Calculated properties

With PBE0@PBE, we obtain for a 2D form of HgCl₂ a calculated energy gap of 4.62 eV.

With DFT (LDA), we obtain for Co₄GeSi₃ (space group P2₁) (+3.6% uniaxial strain along [010]) a calculated energy gap of 0.00 eV.

Calculations on Na5LiS6 (space group Amm2) with HSE06@PBE yield a calculated energy gap of 1.79 eV.

Calculations on C (space group Fmmm) (+4.5% shear strain between [010] and [001]) with HSEsol yield a calculated energy gap of 0.00 eV. Experimentally, unstrained C (diamond, Fd-3m) has a band gap of 5.5 eV (298 K).

Calculations on Sn₂PbBaO₆ (space group I4mm) with hybrid DFT (HSE06) yield a calculated energy gap of 2.54 eV.

Calculations on TiZrS₄ (space group P2₁/m) with DFT-PBE yield a calculated energy gap of 0.63 eV.

With rev-vdW-DF2, we obtain for ZrTi3S4Se4 (space group P3m1) (on the lattice of ZrSn3S4Se4) (remark: doubtful: the gap is so narrow that the bands may be crossed or inverted) a calculated energy gap of 0.04 eV.

Calculations on GaZn₂CuS₄ (space group I4̄2m) (+2% uniaxial strain along [001]) with PBE+rVV10L yield a calculated energy gap of 1.35 eV.

Calculations on HfZrO4 (space group Pc) (-3% biaxial strain in the (001) plane) with HSE06@PBE yield a calculated energy gap of 5.97 eV.

With hybrid DFT (HSE06), we obtain for Mo₃WSe₄Te₄ (space group Imm2) a calculated energy gap of 1.16 eV.

Calculations on AlY₂N₃ (space group R3) with HSE06@PBE yield a calculated energy gap of 3.65 eV.

With DFT (r2SCAN), we obtain for NaO4I (space group I41/a) (+2.4% uniaxial strain along [110]) a calculated energy gap of 2.64 eV.

Calculations on AlGaSe₃ (space group C2/m) with HSE06@PBE yield a calculated energy gap of 0.91 eV.

With DFT-PBE, we obtain for SnGeSi₂O₈ (space group P1) a calculated energy gap of 3.25 eV.

With AM05, we obtain for ZrHf₄N₅ (space group R3̄m) (+3% biaxial strain in the (010) plane) a calculated energy gap of 0.00 eV.

With hybrid DFT (HSE06), we obtain for HfZrGeSnO₈ (space group I4̄) a calculated energy gap of 5.26 eV.

Calculations on Nb₃TaN₄ (space group P6̄m2) (+1.5% uniaxial strain along [0001], other dimensions held) with DFT-PBEsol yield a calculated energy gap of 0.00 eV.

With HSE06@PBE, we obtain for MgZnAl4O8 (space group F-43m) a calculated energy gap of 6.38 eV.

With HSE06@PBE, we obtain for phenacite-type Ge₃N₄ (+2.4% uniaxial strain along [0001], other dimensions held) a calculated energy gap of 2.99 eV.

Calculations on SnTiPb₂O₆ (space group Fm3̄m) with HSEsol (remark: doubtful: the step to a band edge, which was taken from another method's bands, may not hold here) yield a calculated energy gap of 4.12 eV.

With PBE+D3(BJ), we obtain for GaInSeTe (space group P6̄m2) (+3.6% uniaxial strain along [11-20], other dimensions held) a calculated energy gap of 0.00 eV.

Calculations on SiGe5P8 (space group Pm) with HSEsol yield a calculated energy gap of 0.32 eV.

Calculations on InAlS3 (space group Cm) (-2% uniaxial strain along [010]) with GW (G₀W₀@PBE) yield a calculated energy gap of 1.77 eV.

Calculations on Ca₂P (space group R3̄m) (-1.5% biaxial strain in the (0001) plane) with r2SCAN+D3(BJ) yield a calculated energy gap of 0.00 eV.

Calculations on InSn₃Ni₃ (space group Cm) with DFT (r2SCAN) yield a calculated energy gap of 0.00 eV.

Calculations on Ga₂Al₂P₃As (space group Pm) (at 2 GPa) with DFT-PBE yield a calculated energy gap of 1.23 eV.

With DFT (r2SCAN), we obtain for Pt₆GeSi₂ (space group P6̄) (-2% uniaxial strain along [0001]) a calculated energy gap of 0.00 eV.

Calculations on Ge₂BiSbS₅ (space group R3m) (+1.6% uniaxial strain along [0001]) with DFT (LDA) yield a calculated energy gap of 0.00 eV.

Calculations on Al₃GaO₆ (space group R3) with HSE06@PBE yield a calculated energy gap of 6.68 eV. Experimentally, Al3GaO6 (alloy, R-3c) has a band gap of 7.88 eV (film, XPS energy-loss onset).

Calculations on ZnCdMg₂S₄ (space group Pm) with HSE06@PBE yield a calculated energy gap of 3.20 eV.

With GW (G₀W₀@PBE), we obtain for TiZrBa₂O₆ (space group P4/mmm) a calculated energy gap of 3.09 eV. Experimentally, TiZrBa2O6 (alloy, Pm-3m) has a band gap of 3.3 eV (diffuse reflectance).

With B3LYP, we obtain for Ge₂Sc₂Te₅ (space group P3̄m1) (+1.5% uniaxial strain along [0001]) a calculated energy gap of 1.53 eV.